TiO$_{2}$ (titanium dioxide) [Pnma], (001) surface plane, t$_{film}$ = 13.6 Å; HSEsol; ionization potential (IP): 7.7 eV [observed: TiO2 (P42/mnm): ionisation energy = 7.57 eV (single crystal, (001) face, UPS work function plus XPS valence-band edge)]
SrGeN$_{2}$ [I$\bar{4}$2d], (110) surface plane, t$_{film}$ = 8.0 Å; DFT-LDA; ionization potential (IP): 4.3 eV
CuIn2AsTe2 [I-4m2], (100) surface, 4.4 Å film; r2SCAN meta-GGA; ionization potential (IP): 4.5 eV
Cs2NbSeCl5 [I4mm], (100) surface, 10.9 Å film; r2SCAN meta-GGA; ionization potential (IP): 6.5 eV
CuTa$_{2}$O$_{6}$ (copper(II) tantalate) [P$\bar{1}$], (001) surface plane, t$_{film}$ = 17.8 Å; GGA-PBEsol (remark: not the ground state); ionization potential (IP): 4.8 eV
BaV$_{2}$CoO$_{8}$ [P$\bar{3}$], (10$\bar{1}$0) surface plane, t$_{film}$ = 13.4 Å; r2SCAN meta-GGA; ionization potential (IP): 7.3 eV
ThZrTiO$_{6}$ [Cm], (010) surface plane, t$_{film}$ = 5.8 Å; GGA-PBEsol; ionization potential (IP): 6.0 eV
Zn3S2Te [P3m1], (11-20) surface, 5.9 Å film; optB88-vdW; ionization potential (IP): 5.8 eV
hexagonal cesium vanadium trichloride, (11$\bar{2}$0) surface plane, t$_{film}$ = 10.8 Å; r2SCAN+rVV10 (remark: not the ground state); ionization potential (IP): 3.6 eV
LaYCu$_{2}$O$_{4}$ [P$\bar{3}$m1], (11$\bar{2}$0) surface plane, t$_{film}$ = 3.7 Å; HISS+SOC; ionization potential (IP): 5.7 eV
In3AsSSe2 [Pmn21], (100) surface, 10.3 Å film; HISS; ionization potential (IP): 6.3 eV
rhombohedral CaHgI₂ (11-20) surface [R-3m], slab thickness = 15.4 Å; N12; ionization potential (IP): 5.6 eV